Q: What does PBEsol give for ordered Mg0.75Cd0.25 (Pm-3m)?
A: The V/N is 21.3 A^3/atom.

Q: What does PET-OMat-S+D3(BJ) (machine-learned potential) give for monoclinic InGaO3 (C2/m) (at 2.5 GPa)?
A: The V/N is 12.4 A^3/atom.
As measured, InGaO3 (P63/mmc) at ambient pressure has a volume of 11.42 Å³/atom (diffraction).

Task: estimate the PBEsol result for Sn2CGe (R3m) (-1% uniaxial strain along [1-100]).
Answer: V/N 21.7 A^3/atom

Q: What does r2SCAN give for wurtzite zinc sulfide?
A: The V/N is 19.5 A^3/atom.
When it is measured, the volume is 19.81 Å³/atom (diffraction).